Simulation summary

Task: estimate the r²SCAN result for Ru5Rh in P-6m2.
Answer: cell length a 2.703 Å, cell parameter along the c axis 12.83 Å, mass per unit volume 12.45 g/cc, average nearest-neighbor distance 2.630 Å and separation of the closest pair of atoms 2.614 Å

Q: What does r2SCAN+D3(BJ) give for HfSnS2Te2 in P2/m?
A: The cell length a is 6.576 Å, the unit-cell parameter b is 3.771 Å, the cell parameter along the c axis is 6.690 Å, the mass per unit volume is 6.208 g/cc, the average nearest-neighbor distance is 2.660 Å and the angle β between the conventional lattice vectors a and c is 96.37 °.

Task: estimate the r²SCAN result for Rh6B2Sn3Bi2 in P-62m.
Answer: cell length a 6.696 Å and cell parameter along the c axis 5.639 Å

Task: estimate the PBEsol result for a substitutional Ag impurity at the Ru site (site 2 of 3) in Ru3Co6Cu5 in P3m1 (16.7% Ag doping) (remark: doubtful).
Answer: cell length a 2.561 Å, cell parameter along the c axis 28.64 Å, mean dopant–neighbour distance over the 12 closest atoms 2.651 Å and per-atom volume change ΔV/V0 0.901 %

Task: estimate the PBEsol result for HfSnO4 in Pmmm.
Answer: cell length a 3.204 Å, unit-cell parameter b 6.796 Å and cell parameter along the c axis 6.806 Å

Task: estimate the r²SCAN result for a substitutional Cd impurity at the Mg site in Mg2Pd8Zn in Cmmm (on 1 of 6 sublattice sites).
Answer: cell length a 5.620 Å, unit-cell parameter b 5.625 Å, cell parameter along the c axis 10.86 Å, mean dopant–neighbour distance over the 12 closest atoms 2.811 Å and per-atom volume change ΔV/V0 0.535 %

Q: What does r²SCAN give for a substitutional P impurity at the N site (site 1 of 2) in CoSb2-type iridium pernitride (on 1 of 32 sublattice sites)?
A: The cell length a is 4.865 Å, the unit-cell parameter b is 4.933 Å, the cell parameter along the c axis is 4.910 Å, the average distance from the dopant atom to the nearest neighboring atom is 1.625 Å and the per-atom volume change ΔV/V0 is 1.993 %.

Q: What does r²SCAN give for VNi2Al in Fm-3m?
A: The cell length a is 5.748 Å.
Experimentally, VNi2Al (Fm-3m) has a = 5.8 Å.

Q: What does r²SCAN give for HfTiZnGa in I-4m2?
A: The cell length a is 4.143 Å, the cell parameter along the c axis is 7.737 Å, the mass per unit volume is 9.040 g/cc, the average nearest-neighbor distance is 2.834 Å and the separation of the closest pair of atoms is 2.834 Å.

Q: What does r²SCAN give for a substitutional Mg impurity at the Li site (site 1 of 2) in Li2ZnGeSe4 in Pc (on 1 of 8 sublattice sites)?
A: The cell length a is 6.612 Å, the unit-cell parameter b is 6.946 Å, the cell parameter along the c axis is 10.58 Å, the mean dopant–neighbour distance over the 4 closest atoms is 2.579 Å and the per-atom volume change ΔV/V0 is 1.267 %.

Task: estimate the r²SCAN result for a substitutional Cu impurity at the Rh site in Mg6Rh2Pt in P-3m1 (on 1 of 8 sublattice sites).
Answer: cell length a 4.522 Å, cell parameter along the c axis 8.517 Å, mean dopant–neighbour distance over the 14 closest atoms 2.984 Å and per-atom volume change ΔV/V0 0.615 %

Q: What does r²SCAN give for a substitutional P impurity at the Se site (site 2 of 4) in Cd5ZnSe4Te2 in P3m1 (on 1 of 16 sublattice sites)?
A: The cell length a is 4.350 Å, the cell parameter along the c axis is 21.72 Å, the mean dopant–neighbour distance over the 4 closest atoms is 2.417 Å and the per-atom volume change ΔV/V0 is -0.704 %.

Task: estimate the r²SCAN result for a substitutional Hg impurity at the Al site (site 4 of 6) in Al6P3AsSb2 in P3m1 (on 1 of 18 sublattice sites).
Answer: cell length a 4.031 Å, cell parameter along the c axis 20.28 Å, mean dopant–neighbour distance over the 4 closest atoms 2.671 Å and per-atom volume change ΔV/V0 0.397 %

Q: What does r²SCAN give for Ag2ZnCl4 in I-4?
A: The cell length a is 5.711 Å and the cell parameter along the c axis is 10.98 Å.

Task: estimate the PBEsol result for α-PbO2 in Pbcn.
Answer: cell length a 5.066 Å, unit-cell parameter b 5.932 Å and cell parameter along the c axis 5.478 Å
As measured, it has a = 4.948, b = 5.951, c = 5.497 Å (diffraction, on the paper's own axes).

Task: estimate the r²SCAN result for Ge5Si in P31m.
Answer: cell length a 6.865 Å and cell parameter along the c axis 6.549 Å

Task: estimate the r²SCAN result for a substitutional Mn impurity at the Ge site in GeS2 (germanium disulfide) in I-42d (on 1 of 10 sublattice sites).
Answer: cell length a 5.658 Å, cell parameter along the c axis 8.977 Å, mean dopant–neighbour distance over the 4 closest atoms 2.212 Å and per-atom volume change ΔV/V0 -0.824 %

Q: What does r²SCAN give for S substituting for F (site 1 of 2) in Fr2KCdF6 in I4/m (1 in 18)?
A: The cell length a is 6.647 Å, the cell parameter along the c axis is 9.535 Å, the average distance from the dopant atom to the nearest neighboring atom is 2.391 Å and the per-atom volume change ΔV/V0 is 2.203 %.

Q: What does PBEsol give for Co5CuAl6 in Cmmm?
A: The cell length a is 4.041 Å, the unit-cell parameter b is 12.13 Å, the cell parameter along the c axis is 5.637 Å, the mass per unit volume is 6.249 g/cc, the average nearest-neighbor distance is 2.445 Å and the separation of the closest pair of atoms is 2.430 Å.

Task: estimate the r²SCAN result for AuCu2Zn in P4/mmm.
Answer: cell length a 3.799 Å and cell parameter along the c axis 3.750 Å

Q: What does r²SCAN give for a substitutional Pb impurity at the Ga site (site 1 of 2) in InCu3Ga4O8 in Pmm2 (on 1 of 8 sublattice sites)?
A: The cell length a is 3.038 Å, the unit-cell parameter b is 12.00 Å, the cell parameter along the c axis is 5.261 Å, the mean dopant–neighbour distance over the 6 closest atoms is 2.204 Å and the per-atom volume change ΔV/V0 is 5.498 %.

Task: estimate the r²SCAN result for a substitutional P impurity at the Pb site in altaite (lead telluride) (on 1 of 16 sublattice sites).
Answer: cell length a 6.538 Å, mean dopant–neighbour distance over the 6 closest atoms 3.171 Å and per-atom volume change ΔV/V0 0.040 %

Task: estimate the HSE06 result for a substitutional Se impurity at the Zn site (site 2 of 5) in ZnS (zinc sulphide) in Cm (on 1 of 15 sublattice sites).
Answer: cell length a 6.750 Å, unit-cell parameter b 3.823 Å, cell parameter along the c axis 16.01 Å, mean dopant–neighbour distance over the 4 closest atoms 2.636 Å and per-atom volume change ΔV/V0 2.284 %

Task: estimate the r²SCAN result for a substitutional In impurity at the Si site in CdSnSiO5 in C2/c (on 1 of 4 sublattice sites).
Answer: cell length a 6.821 Å, unit-cell parameter b 8.893 Å, cell parameter along the c axis 7.421 Å, mean dopant–neighbour distance over the 4 closest atoms 2.019 Å and per-atom volume change ΔV/V0 3.882 %

Task: estimate the r²SCAN result for Ni substituting for Fe in D019 Fe3Ge in P63/mmc (5.56% Ni).
Answer: cell length a 5.161 Å, cell parameter along the c axis 4.227 Å, mean dopant–neighbour distance over the 12 closest atoms 2.576 Å and per-atom volume change ΔV/V0 -0.373 %

Q: What does r²SCAN give for MgLaAg in P-62m?
A: The cell length a is 7.922 Å and the cell parameter along the c axis is 4.346 Å.
Measurements on MgLaAg (P-62m) find a = 7.888 Å (ZrNiAl type).

Task: estimate the r²SCAN result for a substitutional Ba impurity at the Ca site in CaPdBN in P4/nmm (on 1 of 16 sublattice sites).
Answer: cell length a 3.786 Å, cell parameter along the c axis 7.626 Å, mean dopant–neighbour distance over the 5 closest atoms 2.776 Å and per-atom volume change ΔV/V0 1.429 %

Task: estimate the r²SCAN result for a substitutional Ba impurity at the Y site in wakefieldite (yttrium orthovanadate) (on 1 of 6 sublattice sites).
Answer: cell length a 7.238 Å, cell parameter along the c axis 6.383 Å, mean dopant–neighbour distance over the 8 closest atoms 2.565 Å and per-atom volume change ΔV/V0 4.463 %

Q: What does rVV10 give for WMo3SSe7 in P3m1?
A: The cell length a is 3.337 Å and the cell parameter along the c axis is 26.11 Å.

Q: What does HSE06 give for wurtzite magnesium selenide?
A: The cell length a is 4.229 Å and the cell parameter along the c axis is 6.813 Å.
Experimentally, it has a = 4.145, c = 6.723 Å (hexagonal).

Q: What does r²SCAN give for Be substituting for In (11-fold site) in Pt2In3 in P-3m1 (1 in 18)?
A: The cell length a is 4.553 Å, the cell parameter along the c axis is 5.530 Å, the mean dopant–neighbour distance over the 11 closest atoms is 2.918 Å and the per-atom volume change ΔV/V0 is -1.634 %.

Q: What does r²SCAN give for Au7Ag2 in P-31m?
A: The cell length a is 5.017 Å and the cell parameter along the c axis is 7.215 Å.